DFT results

- YCuIn [P-62m], (10-10) face, 19.3 Å film: HISS (remark: doubtful) N(E) within ~0.2 eV of EF 0.459 states/eV per atom
- CrNi6Sb [P4/mmm], neutral hydrogen in an interstitial position (H(i)), 32-atom cell: r²SCAN+rVV10 N(E) within ~0.4 eV of EF 0.921 states/eV per atom, spin polarisation in the vicinity of the Fermi level 30.55 %, total magnetic moment per cell 12.32 μB, maximum local spin moment 2.651 μB
- AgSb3 [R-3m], (11-20) face, 12.6 Å film: r²SCAN+D3(BJ) work function Φ 4.50 eV
- Mn2Ge [P63/mmc], (10-10) face, 3.6 Å film: r2SCAN magnetic moment per atom 2.46 μB per atom
- FePd3 [I4/mmm]: r2SCAN ΔEf -0.16 eV per atom; vs lab value: FePd3 (Pm-3m): formation enthalpy -63.99 kJ/mol (high-temperature direct synthesis calorimetry)
- TaW2Mo4 [I4mm]: r2SCAN calculated VBM–CBM gap 0.00 eV
- ordered InTe0.5Se0.5 [P-3m1]: GW (G0W0 from r²SCAN) calculated VBM–CBM gap 1.14 eV
- ZnSnO3 [Pnc2], (010) surface, 3.9 Å film: HSE06 surface energy σ 1.26 J m⁻²
- Rb2Cd5As4 [Cmcm], neutral Cd vacancy (site 2 of 3), 44-atom cell, from the pure elements: HSE06 defect formation energy 1.88 eV
- SrPtGa3 [I4mm]: PBEsol N(E) within ~0.4 eV of EF 0.423 states/eV per atom
- CaTi4O8 [R-3m]: PBEsol N(E) within ~0.4 eV of EF 0.527 states/eV per atom
- Hf3Ti2NbO10 [Cm], neutral Hf vacancy (site 1 of 3), 48-atom cell: r2SCAN average outward displacement of the defect's nearest neighbors 0.241 Å, largest displacement of a host atom 0.409 Å
- BaRhPtIn2 [P4/nmm], neutral rhodium-site vacancy (V(Rh)), 30-atom cell: HSE06 N(E) within ~0.4 eV of EF 0.432 states/eV per atom
- Ti2SiMoC4 [P3m1], neutral titanium on the molybdenum site (Ti(Mo)) (site 2 of 2), 48-atom cell: r2SCAN average outward displacement of the defect's nearest neighbors 0.023 Å, largest displacement of a host atom 0.043 Å
- Pt5SnP [P4/mmm], substitutional palladium on the platinum site (Pd(Pt)) (11-fold site), 1 in 20: r2SCAN N(E) within ~0.4 eV of EF 0.351 states/eV per atom
- Ta4Se3S5 [Cm]: SCAN+rVV10 volume 20.8 Å^3/atom
- geikielite (magnesium metatitanate) [R-3], substitutional arsenic on the titanium site (As(Ti)), 1 in 8: MACE-MPA-0 (machine-learned potential) substitution energy E_sub 6.04 eV
- Rb2Pt3S4 [Fmmm], substitutional bismuth on the sulfur site (Bi(S)), 1 in 16: AM05 total magnetic moment per cell 0.916 μB, maximum local spin moment 0.141 μB
- Ta2VN3 [R32]: LDA polycrystalline shear wave velocity 4.504 km s⁻¹, elastic Debye temperature θD 694.4 K
- YPd2Si [P63/mmc], neutral yttrium self-interstitial (Y(i)), 32-atom cell, from the pure elements: HSE06 (remark: doubtful: it includes the strain energy of another functional's geometry) defect formation energy 1.54 eV
- SnPt7Al4 [Cm], close pair: OFR2 N(E) within ~0.4 eV of EF 0.318 states/eV per atom
- Sr4Al3Ga3 [Amm2]: AM05 (remark: doubtful: it includes the strain energy of another functional's geometry) Sr2Ga3–Sr2Al3 mixing energy (Cmcm endmembers as reference) -1.489 meV atom⁻¹
- ordered Cd0.25Zn0.75Se [Pmm2], neutral zinc on the cadmium site (Zn(Cd)), 32-atom cell: DD-RSH-CAM calculated largest gap near EF 2.575 eV, calculated energy gap between occupied and unoccupied states 2.575 eV; vs lab value: Cd0.25Zn0.75Se (alloy, F-43m): band gap 2.46 eV (film, 15 K, photoluminescence)
- Ag5Al3 [R3m], (11-20) surface, 5.8 Å film: PBEsol work function Φ 4.21 eV